Simulation summary

With CHGNet 0.3.0 (machine-learned potential), we obtain for AlKSe2O8 [P-3m1] (external pressure of 8 GPa) an average volume per atom of 13.1 Å^3/atom.
As measured, CuAu3 (Pm-3m) has a volume of 17.07 Å³/atom (diffraction). Calculations on CuAu3 [Pmmn] with WC yield an average volume per atom of 16.1 Å^3/atom.
With r2SCAN+SOC, we obtain for InZn2Sb2 [Fmm2] an average volume per atom of 25.7 Å^3/atom.
Calculations on IrCuAl2 [Cmme] (at 3 GPa) with hybrid DFT (HSE06) yield an average volume per atom of 13.1 Å^3/atom.
With vdW-DF2, we obtain for HfPtGe [Pnma] an average volume per atom of 18.5 Å^3/atom.
With PET-OMat-S (machine-learned potential), we obtain for In3Al3Ga4P4Sb6 [Cm] (external pressure of 6 GPa) an average volume per atom of 25.3 Å^3/atom.
With DFT (r2SCAN), we obtain for PtHfSr2O6 [C2/m] (external pressure of 10 GPa) an average volume per atom of 12.3 Å^3/atom.
With PET-MAD-S 1.6 (machine-learned potential), we obtain for Zn2Au2Ca3Sb4 [P-3m1] (-1.2% biaxial strain parallel to (0001)) an average volume per atom of 25.5 Å^3/atom.
With DFT (PBEsol), we obtain for Al2Ni2PtCu [Amm2] (ε_[001] = -0.8%, uniaxial) an average volume per atom of 12.4 Å^3/atom.
Calculations on HgInLaTe3 [Cmcm] with BEEF-vdW yield an average volume per atom of 36.5 Å^3/atom.
With r2SCAN+SOC, we obtain for V2Nb7 [C2/m] (at 2 GPa) an average volume per atom of 16.8 Å^3/atom.
Calculations on InSb2Se4 [Cm] (Cm atomic arrangement) with rev-vdW-DF2 yield an average volume per atom of 26.6 Å^3/atom.
Calculations on Ir3Sc4 [R-3m] (ε_[11-20] = +1%, uniaxial) with hybrid DFT (HSE06) yield an average volume per atom of 18.6 Å^3/atom.
With optB88-vdW, we obtain for InPtTi6 [Pm-3] (external pressure of 6 GPa) an average volume per atom of 16.1 Å^3/atom.
With HSE06+D3, we obtain for C18H10Cl2Sb2 [P21/c] an average volume per atom of 13.8 Å^3/atom.
Calculations on SbSnPS6 [R3] with DFT (PBEsol) yield an average volume per atom of 20.7 Å^3/atom.
Calculations on Gd4Rb3CsSe8 [R-3m] with HSE12 yield an average volume per atom of 32.0 Å^3/atom.
Calculations on Sn2Cs2STe2 [C2/m] with MACE-MPA-0+D3(BJ) (machine-learned potential) yield an average volume per atom of 39.4 Å^3/atom.
Experiment gives unstrained Ag (P63/mmc) a volume of 18.04 Å³/atom (diffraction). Calculations on 4H-Ag (ε_[0001] = -2%, uniaxial) with revTPSS yield an average volume per atom of 16.5 Å^3/atom.
With DFT (PBEsol), we obtain for Fe2VC [Pna21] (ε_[100] = -2.25%, uniaxial) an average volume per atom of 9.2 Å^3/atom.
With DFT (PBEsol), we obtain for PtNi7 [P-6m2] (-2.4% biaxial strain in the (0001) plane) an average volume per atom of 10.8 Å^3/atom.
Calculations on Pt3C [P6322] with rSCAN yield an average volume per atom of 13.5 Å^3/atom.
In the lab, C16H24B2P2 (P-1) shows a volume of 9.55 Å³/atom (99 K, diffraction). Calculations on C16H24B2P2 [P-1] with CHGNet 0.3.0+D3(BJ) (machine-learned potential) yield an average volume per atom of 9.0 Å^3/atom.
With DFT (PBEsol), we obtain for Fe2Ti5Ta [P-4m2] an average volume per atom of 14.5 Å^3/atom.